Within r2SCAN, potassium nickel indium sulfide (KNi3InS2) (R-3m) is found to have a site magnetic moment (max.) of 0.30 Bohr magnetons, a μ0M of 0.00 T, a magnitude of the spin polarisation of the Fermi-level density of states of 29 % and a ferromagnetic stabilization energy relative to the lowest competing magnetic order of 9 meV per magnetic atom.

Within r²SCAN+rVV10, zirconium cobalt phosphide (Zr4CoP) (P4/mcc) (remark: the magnetic order is undecided) is found to have a site magnetic moment (max.) of 0.26 Bohr magnetons, a μ0M of 0.01 T, a magnitude of the spin polarisation of the Fermi-level density of states of 1 % and a ferromagnetic stabilization energy relative to the lowest competing magnetic order of 3 meV per magnetic atom.

Within r²SCAN+rVV10, sodium copper sulfide (NaCu2S2) (R-3m) is found to have a site magnetic moment (max.) of 0.06 Bohr magnetons, a μ0M of 0.02 T, a magnitude of the spin polarisation of the Fermi-level density of states of 7 % and a ferromagnetic stabilization energy relative to the lowest competing magnetic order of 1 meV per magnetic atom.

Within r2SCAN, titanium oxide (Ti2O3) (Pbcn) is found to have a site magnetic moment (max.) of 0.65 Bohr magnetons, a μ0M of 0.45 T, a magnitude of the spin polarisation of the Fermi-level density of states of 59 % and a ferromagnetic stabilization energy relative to the lowest competing magnetic order of 8 meV per magnetic atom.

Zr3NbFe8 intermetallic (R3m) was studied in r2SCAN, where its site magnetic moment (max.) equals 2.51 Bohr magnetons, its μ0M equals 0.97 T, its magnitude of the spin polarisation of the Fermi-level density of states equals 13 % and its ferromagnetic stabilization energy relative to the lowest competing magnetic order equals 26 meV per magnetic atom.

Within r2SCAN, ZrTcCoZn intermetallic (F-43m) is found to have a site magnetic moment (max.) of 1.14 Bohr magnetons, a μ0M of 0.32 T, a magnitude of the spin polarisation of the Fermi-level density of states of 62 % and a ferromagnetic stabilization energy relative to the lowest competing magnetic order of 6 meV per magnetic atom.

Within r2SCAN, ReAl2 intermetallic (I4/mmm) is found to have a site magnetic moment (max.) of 0.49 Bohr magnetons, a μ0M of 0.23 T and a magnitude of the spin polarisation of the Fermi-level density of states of 54 %.

barium nickel titanium oxide (Ba2NiTiO5) (P4/mmm) was studied in r²SCAN+rVV10, where its site magnetic moment (max.) equals 1.50 Bohr magnetons and its μ0M equals 0.19 T.

Within r2SCAN, lead iron oxide (PbFeO3) (I4mm) is found to have a site magnetic moment (max.) of 3.51 Bohr magnetons and a μ0M of 0.00 T. When PbFeO3 (charge-ordered orthorhombic perovskite superstructure, Cmcm) is measured, the ordered moment is 3.8 μB (for Fe, 2 K, neutron powder diffraction).

LiMnSb (F-43m) was studied in r²SCAN+rVV10, where its site magnetic moment (max.) equals 4.29 Bohr magnetons, its μ0M equals 0.00 T and its ferromagnetic stabilization energy relative to the lowest competing magnetic order equals -131 meV per magnetic atom.

manganese sulfide (MnS) (P6_3/mmc) was studied in r²SCAN+rVV10, where its site magnetic moment (max.) equals 4.21 Bohr magnetons, its μ0M equals 0.00 T and its ferromagnetic stabilization energy relative to the lowest competing magnetic order equals -236 meV per magnetic atom. Experimentally, MnS (α, Fm-3m) has an ordered moment of 5 μB (for Mn, low temperature, neutron diffraction).

Within r²SCAN+D4, lepidocrocite-type VO(OH) (Cmc2_1) is found to have a site magnetic moment (max.) of 1.46 Bohr magnetons, a μ0M of 0.00 T and a ferromagnetic stabilization energy relative to the lowest competing magnetic order of -15 meV per magnetic atom.